Simulation summary

When a freestanding sheet of Si2 Te1 (space group No. 63) (layer number N = 1) is calculated with r2SCAN+rVV10, the work function φ is 4.15 eV.
When a neutral selenium-on-antimony antisite defect in a sheet of Bi4 Sb2 Se1 Te8 (30-atom supercell) is calculated with LDA (remark: doubtful), the work function φ is 5.21 eV.
Experimentally, Cu3Ge (ε1, orthorhombic, Pmmn) has a work function of 4.47 eV (film, epitaxial on c-plane sapphire, average, calibrated against HOPG, KPFM). We ran r2SCAN on a (100)-oriented surface of copper germanide (space group No. 139) (7.3 Å thick layer) and found that its work function φ is 4.56 eV.
When a (001)-oriented surface of In2 Pd1 Zr1 (space group No. 63) (3.5 Å thick layer) is calculated with optB88-vdW, the work function φ is 4.31 eV.
When a (100)-oriented surface of Rh5 Ru4 (space group No. 139) (8.0 Å thick layer) is calculated with vdW-DF3-opt1, the work function φ is 4.71 eV.
We ran HSE06 on a (001)-oriented film of In2 Mg5 Sn2 (film thickness ~12 Å, plane indexed on the ordered lattice) and found that its work function φ is 3.64 eV.
We ran HISS on the (10-10) surface of Zr3Ti3Ge2Si (space group P-62m) (12.1 Å film) and found that its work function φ is 3.47 eV.
In experiments on TiTe2 (1T-CdI2 type, P-3m1), the work function is 5.5 eV ((001) face, very-low-energy electron diffraction). We ran r2SCAN+D3(BJ)-ATM+SOC on a freestanding sheet of titanium ditelluride (space group No. 186) (layer number N = 1) and found that its work function φ is 4.91 eV.